Simulation summary

We ran DFT-HSE06 on a P_O center in MgO (remark: the host's gap may be too narrow; not checked against measurements) and found that its charge-state transition level (+3/+1) referenced to the VBM is 2.10 eV, its charge-state transition level (+3/+1) under the CBM is 4.44 eV, its charge-state transition level (+1/0) referenced to the VBM is 2.16 eV, its charge-state transition level (+1/0) under the CBM is 4.37 eV, its charge-state transition level (0/−1) referenced to the VBM is 3.13 eV and its charge-state transition level (0/−1) under the CBM is 3.40 eV.

When the gas-phase dissociative ionization e⁻ + MePO3H2 → PO(OH)2 + CH3⁺ + 2 e⁻ (parent molecule: methylphosphonic acid) is calculated with B2GP-PLYP-D3(BJ)//ωB97X-D3(BJ) (remark: not checked against measurements), the 0 K thermochemical threshold energy is 13.66 eV.

We ran B2GP-PLYP-D3(BJ)//ωB97X-D3(BJ) on the gas-phase dissociative ionization e⁻ + 1,3,5-C6H3F3 → C6H2F3⁺ (SMILES Fc1[c]c(F)cc(F)c1) + H + 2 e⁻ (parent molecule: 1,3,5-trifluorobenzene) (remark: this method's mean absolute error is over its lab check's limit) and found that its 0 K thermochemical threshold energy is 14.57 eV.

We ran DFT-r2SCAN on B substituting for Si at the tetragonal WSi₂(110)/N-terminated TiN(111) coincidence interface (solute occupying the most compressed Si site, one per 0.71 nm², surface cells matched 4:9, rotated by 0.2°, TiN strained 1.2% and 0.4%) (remark: not checked against measurements; an idealized interface, with no sites tried inside the TiN) and found that its solute segregation energy, referenced to a substitutional site in bulk WSi₂ (negative values favour segregation) is 0.25 eV.

We ran ωB97M-V//ωB97X-D3(BJ) on the dissociation of gas-phase CrI⁺ into Cr⁺ and I (remark: not checked against measurements; includes a large, rough spin-orbit shift) and found that its energy change on dissociation at 0 K is 1.45 eV.

When Pt₂CuIn (P4/mmm) is calculated with RPBE + Boltzmann transport with electron-phonon scattering (remark: the same calculation in r2SCAN missed its lab check on Hall coefficients for a constant mean free path), the ordinary R_H at 295 K (H ∥ a, low-field limit, negative if electron-like) is 2.66 ×10⁻¹⁰ m³/C, the 295 K low-field ordinary Hall coefficient (B along c, electrons negative, holes positive) is 8.64 ×10⁻¹⁰ m³/C, the ordinary Hall effect (OHE) coefficient averaged over orientations at 295 K (weak field, negative for electrons) is 4.66 ×10⁻¹⁰ m³/C and the Hall mobility μ_H limited by electron-phonon scattering (T = 295 K, from orientationally averaged quantities) is 52 cm2/V·s.

We ran ωB97M-V without VV10//ωB97X-D3(BJ) on gaseous Cu(PH3) (name: (phosphine)copper) and found that its dipole moment is 4.00 D.

We ran rev-vdW-DF2//r2SCAN+rVV10 on bis(ethylcyclopentadienyl)ruthenium adsorbed on a full inhibitor layer of acetic acid (bound by AcOH → C2H3O2* + ½ H2; 6.7 per nm²), less one molecule per cell, on clean Cu(111) (simulation cell cross-section 1.48 nm²) (remark: not checked against measurements) and found that its molecular E_ads, negative for exothermic adsorption is -0.59 eV.

We ran r2SCAN on r2SCAN+rVV10 geometries on intact adsorbed SiMe3(NMe2) on hydroxyl-covered monoclinic HfO₂(1̄11) with OH densities of 2.3 nm⁻² (terminal) and 2.3 nm⁻² (bridging) (at a coverage of 0.76/nm²) and found that its adsorption-induced vacuum level shift ΔE_vac (relative to the surface without adsorbate) is -0.56 eV.

When the reaction Rh(cod)(Cp)* + O* → Rh(cyclo[CH2CH2CHCHCH2CHCHCH])(Cp)* + OH* on Rh(111) (cod: 1,5-cyclooctadiene) is calculated with optB88-vdW//rev-vdW-DF2 (remark: this method puts whole depositions too far uphill; a bond is so stretched that an adsorbate may be little more than its pieces), the energy of reaction with all species adsorbed separately is -1.21 eV.

We ran transition-state theory on PBE0-D3(BJ) with Lindemann falloff on the gas-phase reaction Ta((CH3)3CN)(N(CH3)2)3 → Ta((CH3)3CN)(CH3NCH2)(N(CH3)2) + HN(CH3)2 (remark: the same calculation in ωB97M-V missed its lab check on main-group rates; the saddle lies below the separated products) and found that its log10 of the upper-bound first-order rate constant (s⁻¹) at 300 °C under 100 Pa of N₂ is -4.4.

When a Ga atom (with a share of the trapped electrons; neighbours O at 1.84, 1.87 and 1.90 Å; nearest metal In at 2.61 Å; 1.88 Å from the defect) at an O vacancy (charge 0; the missing O was bonded to 2 In and 1 Ga; nearest metals In at 1.5 Å, Ga at 1.9 Å, Zn at 3.0 Å, In at 3.1 Å and Ga at 3.4 Å) in low-density amorphous InGaZnO₄ (4.75 g/cm³) is calculated with DFT-r2SCAN (remark: a learned potential made the glass; includes a lasting rearrangement of the glass), the n_s(defect) − n_s(no defect) within the same atom's sphere is 0.08.

When the aqueous [Fe(H₃SiO₄)(OH)(H₂O)₄]⁺ ion (octahedral, sextet, ligand bound by 1 O, protonated at O ×3; ligand, in any protonation state: silicate) is calculated with ωB97M-V/SMD//B3LYP-D4 with no outer waters, the IAO charge on Fe is 1.89 e, the q_IAO(H₃SiO₄ ligand) is -0.60 e, the mean IAO charge of the aqua ligands is 0.08 e, the sum of IAO atomic charges over the OH ligand is -0.61 e, the IAO partial charge of the most positively charged hydrogen atom is 0.440 e and the Fe spin population is 4.29.

We ran rev-vdW-DF2 on atomic Cl adsorbed on Ir(111) precovered with 9.7 O per nm² (1.03 nm² cell) (remark: the layer rearranges into a higher form than its reference, and a lower one may exist; the search may have missed a lower arrangement of the layer) and found that its shortest interfacial Cl–Ir bond, adsorbate Cl to surface Ir is 2.31 Å.

When CH₄ adsorbed on CH₃-terminated Si(111), with one CH₃ on each top Si atom (0.87 intact molecules per nm²) is calculated with r2SCAN+rVV10, the distortion energy of the surface on adsorption is 0.00 eV, the deformation energy of the adsorbate is 0.00 eV, the E_int between the deformed adsorbate and surface is -0.10 eV, the dispersion component of the adsorption energy from the nonlocal correlation functional is -0.07 eV, the adsorption ΔZPE is 0.02 eV and the highest harmonic wavenumber of the adsorbate is 3147 cm-1.

We ran PBE0-D3(BJ)//ωB97X-D3(BJ) on the gas-phase dissociative ionization e⁻ + AsMe2(SMe) → AsMe2 + SMe⁺ + 2 e⁻ (remark: not checked against measurements) and found that its 0 K thermochemical threshold energy is 11.70 eV.

When an O atom (bonded to 1 In and 2 Ga; 3.21 Å from the defect) at an O vacancy (charge +2; the missing O was bonded to 2 In and 1 Ga; nearest metals In at 2.1 Å, In at 2.7 Å, Ga at 3.0 Å, Ga at 3.1 Å and Ga at 3.2 Å) in non-crystalline In-Ga oxide of metal composition In:Ga = 1:1 is calculated with DFT-r2SCAN (remark: not checked against measurements; a learned potential made the glass; includes a lasting rearrangement of the glass; without the cell's charged background, about 0.2 eV higher per unit of positive charge; with the core hole its sign may differ), the initial-state O 1s core-level binding energy shift relative to the O average in the defect-free film is -0.30 eV and the O 1s binding energy shift in the initial-state approximation, relative to the same atom without the defect is 0.06 eV.

When a vacancy of W beside O on Se's site in free-standing monolayer 2H-WSe2 is calculated with rev-vdW-DF2 (remark: such values missed their lab check), the charge-state transition level (+1/0) referenced to the VBM is -0.06 eV, the charge-state transition level (+1/0) under the CBM is 1.66 eV, the ε(+1/0) vs. vacuum is -5.37 eV, the charge-state transition level (0/−1) referenced to the VBM is 0.79 eV, the charge-state transition level (0/−1) under the CBM is 0.81 eV and the ε(0/-1) vs. vacuum is -4.53 eV.

We ran DFT-r2SCAN on a free-standing 0.73 nm thick (100) film of PtAl (P213) (6 atomic layers, both faces Al/Pt-terminated and cut 0.92 Å above the next Al/Pt layer, 300 K, current along the less conductive in-plane <100> axis) (remark: not checked against measurements) and found that its ballistic electrical conductance per unit width with a rigid -0.2 eV shift of the Fermi level is 4.14 G₀/nm, its ballistic electrical conductance per unit width with a rigid -0.1 eV shift of the Fermi level is 4.21 G₀/nm, its ballistic electrical conductance per unit width with a rigid +0.1 eV shift of the Fermi level is 4.57 G₀/nm and its ballistic electrical conductance per unit width with a rigid +0.2 eV shift of the Fermi level is 4.95 G₀/nm.

When the reaction [C2H5O]* + Mo(cht)(CO)3 → [C2H5O]Mo(cht)(CO)2* + CO (Mo(cht)(CO)3 = tricarbonyl(cycloheptatriene)molybdenum) at a full inhibitor layer of ethanol (bound by EtOH + OH* → C2H5O* + H2O; 5.4 per nm²) on amorphous Al2O3 with 7.2 OH per nm² (1.11 nm² cell) is calculated with rev-vdW-DF2//r2SCAN+rVV10 (remark: not checked against measurements; one patch of a glass that a learned potential made; the slab has a lower form), the reaction energy with the products still adsorbed, referenced to the separated reactants is 1.53 eV.

When the gas-phase reaction Ni(CH2CHCH2)2 → Ni(CH2CHCH2) + CH2CHCH2 is calculated with a collision-limit estimate on ωB97M(2)//PBE0-D3(BJ) with Lindemann falloff (remark: not checked against measurements; far from the other functionals), the log10 of the upper-bound first-order rate constant (s⁻¹) at 300 °C under 100 Pa of N₂ is -17.7.

When a Ga atom (bonded to 4 O at 1.82 to 1.91 Å) (the higher in coupling of 2 such) in amorphous 2:2:1 indium-gallium-zinc oxide (defect-free, melt-quenched sample 6) is calculated with DFT-r2SCAN (remark: such values missed their lab check; a learned potential made the glass), the ⁷¹Ga quadrupole coupling constant (C_Q) is 24.9 MHz and the electric-field-gradient (EFG) asymmetry η is 0.65.

We ran ωB97M-V//ωB97X-D3(BJ) on the gas-phase reaction Ru(chd)(CO)2 + HOSiH2OSiH2OH → RuH(OSiH2OSiH2OH)(chd)(CO)2 (second reactant: a molecular model of a pair of neighbouring silanols; surface modeled: silica; chd: 1,3-cyclohexadiene) and found that its Eckart tunneling correction factor for the highest transition state at 100 °C is 3, its Eckart tunneling correction factor for the highest transition state at 200 °C is 1.9, its Eckart tunneling correction factor for the highest transition state at 300 °C is 1.5 and its Eckart tunneling correction factor for the highest transition state at 400 °C is 1.4.

We ran PBE0-D3(BJ) on gaseous Co(dmp)3 (dmp: 3-dimethylaminopropyl) (remark: a ground state's spin is unsure) and found that its minimum Co-C distance from the central atom to a ligand is 1.920 Å, its maximum centre–ligand Co–C bond distance is 1.932 Å, its minimum Co-N distance from the central atom to a ligand is 2.423 Å, its maximum centre–ligand Co–N bond distance is 2.489 Å, its IAO charge on the central Co is 0.82 e and its Bader partial charge on the Co centre is 0.84 e.

When the reaction C3H9OSi* + H2O → C3H10OSi + OH* at a full inhibitor layer of (dimethylamino)trimethylsilane (bound by SiMe3(NMe2) + H* → SiC3H9* + C2H7N; 2.7 per nm²) on OH-terminated a-MoO₃ (4.1 OH/nm²) as a model for molybdenum native oxide (lateral cell area 1.46 nm², under 10 Pa of gas) is calculated with transition-state theory on optB88-vdW//r2SCAN+rVV10 (remark: r2SCAN+rVV10 missed its lab check on layers' densities and losses; a higher saddle may lie on the way; one patch of a glass that a learned potential made), the Arrhenius activation energy referenced to the adsorbed state at 250 °C is 0.45 eV, the decadic logarithm of the rate coefficient in s⁻¹ for reaction out of the adsorbed state at 250 °C is 7.6, the log10 of the reverse rate constant in s⁻¹ at 250 °C is 10.7 and the base-10 logarithm of the reactive sticking coefficient, 250 °C is -5.5.

When a single Na adatom on free-standing pristine graphene under 6% biaxial tensile strain (relaxed adsorption geometry) is calculated with r2SCAN+rVV10 (remark: the spin state depends on the k-mesh), the Hirshfeld magnetic moment of Na is 0.00 μB and the total spin moment M_tot is 0 μB.

We ran DFT-r2SCAN on oxygen interstitial (O_i) in amorphous In-Zn oxide with In:Zn = 5:1 (charge state -1, O–In bond lengths 2.25, 2.34 and 2.35 Å) (remark: a learned potential made the glass) and found that its net atomic charge of that O from Bader analysis is -0.92 e.

When the reaction Hf(OtBu)4 → C16H35HfO4* + H* (by C-H scission; Hf(OtBu)4 = tetrakis(tert-butoxo)hafnium) at a full inhibitor layer of trimethoxy(propyl)silane (bound by Si(nPr)(OMe)3 → SiC5H13O2* + CH2O* + ½ H2; 2.0 per nm²), less one molecule per cell, on bare W(110) (1.48 nm² cell) is calculated with r2SCAN+rVV10 (remark: not checked against measurements; the reference layer relaxed to a lower form), the E_TS relative to the separated reactants is -0.55 eV, the surface reaction barrier starting from the adsorbed state is 0.75 eV, the shift of the transition-state energy by the inhibitor, inhibited less uninhibited surface, each at its best site is 2.36 eV and the reaction energy with the products still adsorbed, referenced to the separated reactants is -2.00 eV.

We ran rev-vdW-DF2//r2SCAN+rVV10 on HfCl4 adsorbed on a full inhibitor layer of aniline (bound by aniline + OH* → C6H6N* + H2O; 3.6 per nm²) on model of the native oxide film on cobalt, wurtzite CoO(0001) with bridging OH at a surface density of 5.7 nm⁻² (simulation cell cross-section 1.40 nm²) (remark: not checked against measurements; includes a rearrangement of the surface; this method nearly closes the oxide's gap) and found that its molecular E_ads, negative for exothermic adsorption is -2.31 eV.

We ran DFT-HSE06 on F on O's site in amorphous In-Ga-Zn oxide (In:Ga:Zn = 2:1:1) (at an O site originally bonded to In at 2.02 Å, In at 2.06 Å, In at 2.12 Å, Fermi level at the conduction band minimum, against ½F2 and ½O2) (remark: a learned potential made the glass; not checked against measurements; one site in one model) and found that its ΔE_f (charge +1) is -1.47 eV.

Measurements on LuOs2 (P63/mmc) find an electron–phonon coupling constant of 0.59 (hexagonal Laves C14, MgZn2-type, by McMillan's formula, heat capacity with McMillan inversion). When C14 Laves phase LuOs₂ is calculated with DFT-r2SCAN (remark: not checked against measurements), the electron-phonon mass enhancement parameter λ is 1.22, the transport e-ph coupling strength in the a direction, λ_tr,a is 1.19, the λ_tr along the c axis is 1.17 and the logarithmic average phonon frequency ω_log is 11.3 meV.

We ran DFT-r2SCAN on F at the Rh(111)/TiN(111) coincidence interface with N-terminated TiN (solute occupying the most compressed Rh site, one per 1.00 nm², surface cells matched 16:13, rotated by 13.9°, TiN strained -0.4% and -0.4%) (remark: not checked against measurements; an idealized interface, with no sites tried inside the TiN; a lower, rearranged form isn't counted) and found that its E_seg relative to a substitutional site in bulk Rh (negative if bound) is -1.47 eV.